Computed values

Ni2NdC2 (Fddd) | PBE | formation enthalpy: 0.04 eV per atom
Sc$_{2}$HfNiCu$_{2}$Al$_{3}$ (Cm, #8) | r2SCAN | crystallographic density D$_{x}$: 6.138 g/cm^3 | average nearest-neighbour interatomic distance: 2.573 Å | lattice constant a: 13.79 Å | length of lattice vector b: 7.022 Å | lattice parameter c: 6.901 Å | conventional unit cell angle β: 119.9 degrees
Ca$_{4}$Au$_{2}$Se (P2$_{1}$/m, #11) | MACE-MPA-0 (machine-learned potential) | V/N: 30.3 A^3/atom
LuCrB$_{4}$ (Cmmm, #65) | OFR2 | D(E) averaged from about 0.4 eV below to about 0.4 eV above E$_{F}$: 0.216 states/eV per atom
Sc2AsBi (P4/mmm) | r2SCAN | bulk modulus B: 76 GPa
YGaO$_{3}$ (P4mm, #99) | DD-RSH-CAM | theoretical E$_{gap}$: 5.90 eV
CoAsS (P2$_{1}$3, #198) | r2SCAN | V/N: 14.3 A^3/atom; vs experiment: CoAsS (Pca21): volume = 14.49 Å³/atom (diffraction)
ZnAl2SnN4 (P1) | r2SCAN+D3(BJ) | V/N: 11.8 A^3/atom
VPb2 (P6222) | AM05 (remark: not the ground state; doubtful: it includes the strain energy of another functional's geometry) | formation enthalpy: 0.60 eV per atom
BaRa$_{2}$In$_{3}$Si$_{3}$H$_{3}$ (R3, #146) | PET-MAD-S 1.6 (machine-learned potential) | lowest q = 0 optical phonon frequency ν$_{opt}$ (minus sign if imaginary): 50.14 cm⁻¹
MgCdHg$_{2}$Se$_{4}$ (R3m, #160) | PBEsol | shear modulus (VRH average): 14.45 GPa | Young's modulus E in the Hill approximation: 39.56 GPa | elastic constant C$_{11}$: 75.61 GPa | elastic constant C$_{12}$: 41.62 GPa | elastic constant C$_{13}$: 35.57 GPa | elastic constant C$_{33}$: 76.57 GPa
Au6Mn5 (Immm) | PBEsol (remark: not the ground state) | D(E) averaged from about 0.4 eV below to about 0.4 eV above E$_{F}$: 0.650 states/eV per atom | spin polarisation in the vicinity of the Fermi level: -47.23 % | maximum local spin moment: 3.817 Bohr magnetons